DFT results

| Compound | Symmetry | Theory | Remark | Top optical phonon [cm⁻¹] | experiment |
|---|---|---|---|---|---|
| LaSe2 | P21/c, #14 | r2SCAN+rVV10 | without LO-TO splitting | 206 | - |
| Ba3TiMoO8 | R3m, #160 | r2SCAN | has imaginary modes; without LO-TO splitting | 931 | - |
| α-FeP4 | P21/c | r2SCAN | without LO-TO splitting | 521 | - |
| BaB2Se6 | Cmce, #64 | r2SCAN | without LO-TO splitting | 645 | - |
| A15 Mo3Al | - | r2SCAN | without LO-TO splitting | 353 | - |
| Ge2TeSe | Pm, #6 | r2SCAN+rVV10 | without LO-TO splitting | 178 | - |
| Co4Nb2O9 | P-3c1 | r2SCAN+U | without LO-TO splitting | 780 | highest zone-centre phonon = 781 cm⁻¹ (polycrystal, 295 K, Raman) |
| V2WO8 | Cm, #8 | r2SCAN | without LO-TO splitting | 1018 | - |
| Ba2MnZrSe5 | Cmc21, #36 | r2SCAN+rVV10 | without LO-TO splitting | 269 | - |
| Fe(SO4)F | C2/c, #15 | r2SCAN+U | without LO-TO splitting | 1188 | - |
| ZrO2 | Pnma, #62 | r2SCAN | without LO-TO splitting | 710 | ZrO2 (monoclinic, P21/c): highest zone-centre phonon = 757 cm⁻¹ (highest Raman-active mode, Raman spectroscopy) |
| C4H5LiO6 | P21 | r2SCAN+rVV10 | without LO-TO splitting | 3455 | - |
| AgV2O6 | P-1, #2 | r2SCAN | without LO-TO splitting | 884 | - |
| In2CrTiF8 | P-1, #2 | r2SCAN+U+rVV10 | without LO-TO splitting | 567 | - |
| In2SiF8 | C2/m, #12 | r2SCAN+rVV10 | has imaginary modes; without LO-TO splitting | 795 | - |
| Y2MnS4 | Fd-3m, #227 | r2SCAN | without LO-TO splitting | 330 | - |